compound, symmetry, theory, result, measured
Mn6RuPt, "P4/mmm, #123", r2SCAN, number of electrons in occupied 3d states per Mn atom 5.6; mean energy of the filled manganese 3d states measured from the Fermi level -3.28 eV; number of electrons in occupied 4d states per Ru atom 7.7; mean energy of the filled ruthenium 4d states measured from the Fermi level -2.34 eV; number of electrons in occupied 5d states per Pt atom 9.1; mean energy of the filled platinum 5d states measured from the Fermi level -4.07 eV, -
Zr2VCo2, "Immm, #71", r2SCAN, reflectance at a wavelength of 450 nm 56 %; reflectance at a wavelength of 550 nm 62 %; reflectance at a wavelength of 633 nm 64 %; reflectance at a wavelength of 650 nm 64 %, -
Ba2Pd6CuSi, "C2/m, #12", r2SCAN, Re(ε) at 633 nm 1.7; imaginary part of the dielectric function at 633 nm 20, -
Sc2Pt3AuSi4, "P-4m2, #115", r2SCAN, number of electrons in occupied 3d states per Sc atom 1.9; mean energy of the filled scandium 3d states measured from the Fermi level -2.10 eV; number of electrons in occupied 5d states per Pt atom 9.0; mean energy of the filled platinum 5d states measured from the Fermi level -4.80 eV; number of electrons in occupied 5d states per Au atom 9.5; mean energy of the filled gold 5d states measured from the Fermi level -6.00 eV, -
LaSeS, "I4/mmm, #139", r2SCAN, modulus of rigidity 38.4 GPa; tensile modulus 99.0 GPa; Poisson's coefficient ν 0.29; crystallographic density Dx 5.71 g/cm^3; bulk modulus −V(∂P/∂V) 77.5 GPa; universal anisotropy index (5G_V/GR + KV/KR − 6) 0.21, -
BaMg9Al3, "C2/m, #12", r2SCAN, main component Vzz of the EFG tensor at Ba -2.02 ×10²¹ V/m²; barium electric field gradient (EFG) asymmetry parameter 0.17; absolute value of the nuclear quadrupole coupling constant of barium 11.6 MHz; highest ν_NQR(Ba) 5.80 MHz, -
Ca2UMoO6, "R3, #146", r²SCAN+U, number of electrons in occupied 6d states per U atom 1.7; DOS-weighted average of E − E_VBM over occupied U 6d states -4.50 eV; number of electrons in occupied 5f states per U atom 2.6; DOS-weighted average of E − E_VBM over occupied U 5f states -1.89 eV; number of electrons in occupied 4d states per Mo atom 4.1; DOS-weighted average of E − E_VBM over occupied Mo 4d states -2.76 eV, -
V5W3O20, P-1, r²SCAN+U, cell volume per atom 12.7 A^3/atom, -
Rb2OsCl6, I4/mmm, r²SCAN+rVV10, spin-orbit-corrected cohesive energy E_coh 3.47 eV/atom, -
matlockite-type SrBrF, P4/nmm, r²SCAN shifted to the HSE06 gap, long-wavelength limit of the optical refractive index n∞ 1.75; optical dielectric constant 3.07; real refractive index (589 nm) 1.78; long-wavelength birefringence 0.026; birefringence at a wavelength of 589 nm 0.027; Vd 45, "refractive index = 1.728 (powder, at 589 nm, in the basal plane, grain immersion in white light)"
C6H16Br4CuN2, "P-1, #2", r²SCAN+rVV10 shifted to the HSE06 gap, "calculated E_onset − Eg 0.00 eV; photon energy hν at the 10 per micron onset of direct absorption 3.10 eV; direct contribution to the absorption coefficient at 589 nm 0.00 per μm; ideal solar cell efficiency η (thickness L = 0.5 μm, direct absorption) 15.7 %", -
BaYCuSe3, "Cmcm, #63", r²SCAN+rVV10 shifted to the HSE06 gap, long-wavelength limit of the optical refractive index n∞ 2.55; optical dielectric constant 6.52; real refractive index (589 nm) 2.75; long-wavelength birefringence 0.074; birefringence at a wavelength of 589 nm 0.089; photon energy hν at the 1 per micron onset of direct absorption 2.50 eV, -
LiSr2InB4O10, P21/c, HSE06, calculated energy band gap 5.86 eV, -
Tl2NiMn2O6, "R-3, #148", r²SCAN+U+rVV10, Curie temperature (Tc) 21 K; magnetic transition temperature (MFA) 112 K; Weiss temperature θW -23 K; energy span of the magnon dispersion 30 meV, -
RbInMo2O8, "P-3m1, #164", r2SCAN, Bader volume averaged over Rb sites 26.2 Å³; Bader volume averaged over In sites 11.4 Å³; Bader volume averaged over Mo sites 11.6 Å³; Bader volume averaged over O sites 19.0 Å³, -
VCoPt14, "P4/mmm, #123", r2SCAN, density of states at the Fermi level 1.16 per eV per atom, -